Calculated properties

## NaRhSe2 in R-3m, Cr substituting for Rh, 1 in 7
GW (G₀W₀@r2SCAN) results
calculated widest band gap in the vicinity of the Fermi level: 1.439 eV
calculated electronic gap between occupied and empty levels: 1.439 eV

## RhBO3 in R-3c
HSE06 results
calculated widest band gap in the vicinity of the Fermi level: 3.150 eV
calculated electronic gap between occupied and empty levels: 3.150 eV

## Tl2Cu2SnSe4 in Fmm2, neutral Se vacancy (site 1 of 2), 36-atom cell
HISS+SOC results
calculated widest band gap in the vicinity of the Fermi level: 1.002 eV
calculated electronic gap between occupied and empty levels: 1.002 eV

## Li2BeSiTe4 in I-4, Zn_Li (site 1 of 2), 1 in 8
HSE06 results
calculated widest band gap in the vicinity of the Fermi level: 1.968 eV
calculated electronic gap between occupied and empty levels: 0.000 eV

## CuC2N3 in Cmcm, Sc_Cu, 16.7% Sc
DD-PBE0 results
calculated widest band gap in the vicinity of the Fermi level: 1.825 eV

## LiCuIn2S4 in I-4, v_Li⁰, 40-atom cell
MS1 results
calculated widest band gap in the vicinity of the Fermi level: 1.271 eV
calculated electronic gap between occupied and empty levels: 0.000 eV

## anatase (TiO2)
vdW-DF2 results
calculated widest band gap in the vicinity of the Fermi level: 1.985 eV
calculated electronic gap between occupied and empty levels: 1.985 eV
experiment: band gap 3.2 eV (anatase)

## ScAlO3 perovskite in Pnma
TM results
calculated widest band gap in the vicinity of the Fermi level: 4.797 eV
calculated electronic gap between occupied and empty levels: 4.797 eV

## Mg2Cd3ZnSe6 in Cm, Mg_i⁰, 36-atom cell
LDA results
calculated widest band gap in the vicinity of the Fermi level: 0.255 eV
calculated electronic gap between occupied and empty levels: 0.000 eV

## YCoF5 in C2/c, S_F (2-fold site), 1 in 20
HSE12s results
remark: doubtful
calculated widest band gap in the vicinity of the Fermi level: 2.595 eV

## RbNaPtF6 in P312, Na_i⁰, 27-atom cell
GGA-PBEsol results
calculated widest band gap in the vicinity of the Fermi level: 2.283 eV
calculated electronic gap between occupied and empty levels: 0.000 eV

## Cs2Li2TiO4 in P-1
r²SCAN results
calculated widest band gap in the vicinity of the Fermi level: 4.710 eV
calculated electronic gap between occupied and empty levels: 4.710 eV

## ZrPtSe4 in C2/m
OFR2 results
calculated widest band gap in the vicinity of the Fermi level: 0.468 eV
calculated electronic gap between occupied and empty levels: 0.468 eV

## Cd5ZnSe6 in P1, In_Cd (site 1 of 5), 1 in 10
BEEF-vdW results
calculated widest band gap in the vicinity of the Fermi level: 0.485 eV
calculated electronic gap between occupied and empty levels: 0.000 eV

## Bi4Sb2SeTe8 in P3m1, Bi_Sb⁰ (site 2 of 2), 45-atom cell
HSE06+D3(BJ) results
calculated widest band gap in the vicinity of the Fermi level: 0.649 eV
calculated electronic gap between occupied and empty levels: 0.649 eV

## In4Al4P7As in P2
HSE06 results
calculated widest band gap in the vicinity of the Fermi level: 2.143 eV
calculated electronic gap between occupied and empty levels: 2.143 eV